First-principles data

Compound & Symmetry & Method & Remark & Result & experiment \\
\hline
HgRb2TeSe & P21/m & r²SCAN+rVV10 & - & volume 39.6 A^3/atom & - \\
Li6VCl8 & Fm-3m & r²SCAN+U & - & second-order elastic constant C11 53.6 GPa; second-order elastic constant C12 19.3 GPa; second-order elastic constant C44 22.8 GPa & - \\
GeNb2O6 & C2/c & r²SCAN shifted to the HSE06 gap & - & long-wavelength refractive index 2.39; optical permittivity ε_opt 5.71; index of refraction n for 589 nm light 2.55; Δn(λ → ∞) 0.194; Δn(589 nm) 0.294; ν_d 8.9 & - \\
Ni-Pt compound Ni5Pt3 & P4/mmm & HSE06 & - & calculated band gap E_g 0.00 eV & - \\
Cs3PaPu2S6 (cesium protactinium plutonium sulfide) & C2/m & r²SCAN+rVV10 & - & size of the spin moment per protactinium atom with spin-orbit interaction included 0.91 Bohr magnetons; size of the spin moment per plutonium atom with spin-orbit interaction included 4.77 Bohr magnetons; spin contribution to the total magnetic moment with SOC 11.61 μB per formula unit & - \\
Al8SiO14 & Pmc21 & r2SCAN & - & mean Bader basin volume V_Bader of Al 3.5 Å^3; mean Bader basin volume V_Bader of Si 3.0 Å^3; mean Bader basin volume V_Bader of O 15.4 Å^3 & - \\
Au3InGe (gold indium germanide) & P21/m & r2SCAN & - & lightness in the CIE L*a*b* color space 87; color coordinate a* 1; b* (CIELAB color) 3; chroma C* 3 & - \\
Cu2RhSn & P4/mmm & r2SCAN & - & real part of the relative permittivity at 633 nm -3.1; Im(ε) at 633 nm 14 & - \\
K3Pr2AcSe6 (potassium praseodymium actinium selenide) & C2/m & r²SCAN+rVV10 & - & energy offset between the first and second valence bands 0.00 eV & - \\
RbCaRuCl6 & P312 & r²SCAN+rVV10 shifted to the HSE06 gap & - & calculated absorption onset energy minus bandgap 0.05 eV; direct absorption onset at α = 10 μm⁻¹ 4.25 eV; 589 nm absorption coefficient due to k-conserving transitions 0.00 per μm; ideal solar cell efficiency for a 0.5 μm thick absorber with direct absorption only 6.0 % & - \\
Sc-Ni-Ga compound Sc5Ni4Ga & P4/mmm & r2SCAN & - & volume-normalized absorption cross section of a small nanosphere in water (400–700 nm) 17 μm²/μm³; volume-normalized absorption cross section of a small nanosphere in water (700–1350 nm) 9.8 μm²/μm³ & - \\
PtI2Cl2 & Cmmm & r²SCAN+rVV10 & - & pressure coefficient of the band gap dE_g/dP -121 meV/GPa; calculated volume deformation potential of the band gap a_V 3.04 eV; calculated dE_g^dir/d ln V 3.93 eV; bulk modulus of elasticity 25.2 GPa & - \\
Ba2Ga2SiO7 & P21 & r2SCAN & - & E_form -2.80 eV atom⁻¹ & - \\
C21H18O7 & P1 & r²SCAN+rVV10 & - & volume 9.0 A^3/atom & volume 10.02 Å³/atom (293 K, diffraction) \\
Sr-Rh-Au-In compound Sr2RhAuIn4 & Amm2 & r2SCAN & - & bare conduction-electron plasma energy E_p 3.91 eV; smallest eigenvalue of the unscreened plasma frequency tensor 3.23 eV; first (lowest) plasmon energy 11.10 eV; plasmonic figure of merit −ε′/ε″ at 633 nm 0.05; solar absorptance at zero transmittance 41 %; T_vis of a 10 nm film 28 % & - \\
Ta-Al compound Ta3Al & Pm-3n & r2SCAN & metallic, and in good metals electrons carry most of the heat & K/G 4.87; longitudinal elastic wave velocity (v_l) 4.17 km/s; sound velocity v_T (shear mode) 1.67 km/s; v_m 1.89 km/s; T_Debye 218 K; minimum lattice thermal conductivity κ_min 0.62 W/(m·K) & - \\
Pr-Ni compound PrNi5 & P6/mmm & r2SCAN & - & mean Bader basin volume V_Bader of Pr 18.1 Å^3; mean Bader basin volume V_Bader of Ni 13.0 Å^3 & - \\
Ca2Pd4InSn3 & P-4m2 & r2SCAN & - & K_0 84 GPa & - \\
K2MgS2 (potassium magnesium sulfide) & Ibam & r²SCAN+rVV10 & - & Mg–S nearest-neighbor distance 2.45 angstrom; K–S nearest-neighbor distance 3.13 angstrom & - \\
Mg-Zr-Ir compound Mg2ZrIr & F-43m & r2SCAN & - & Zr 4d projected DOS at the Fermi level (states/eV per Zr atom) 2.48; Ir 5d projected DOS at the Fermi level (states/eV per Ir atom) 0.81 & - \\
Y6PdSi2 & P-62m & r2SCAN & - & d ln μ/d ln V of the magnetic moment μ 0.24; bulk modulus of elasticity 67.1 GPa & - \\
KBa4U3O12 (potassium barium uranium oxide) & Im-3m & r²SCAN+U & - & energy above the hull (EAH) 28 meV per atom; ρ 7.04 g/cm³ & - \\
Mn-Au-Ga compound MnAu6Ga & C2/m & r2SCAN & - & Mn 3d orbital occupancy per atom 5.4; occupied Mn 3d band centre relative to E_F -3.63 eV; Au 5d orbital occupancy per atom 9.7; occupied Au 5d band centre relative to E_F -4.75 eV; Ga 4s orbital occupancy per atom 1.5; occupied Ga 4s band centre relative to E_F -6.57 eV & - \\
BiSc3S6 (bismuth scandium sulfide) & P21/m & r2SCAN & - & hole mass along an axis tilted 14° from [10−1] 0.59 m_0; b-axis hole effective mass 1.1 m_0; hole mass along an axis tilted 15° from [101] 2.1 m_0 & - \\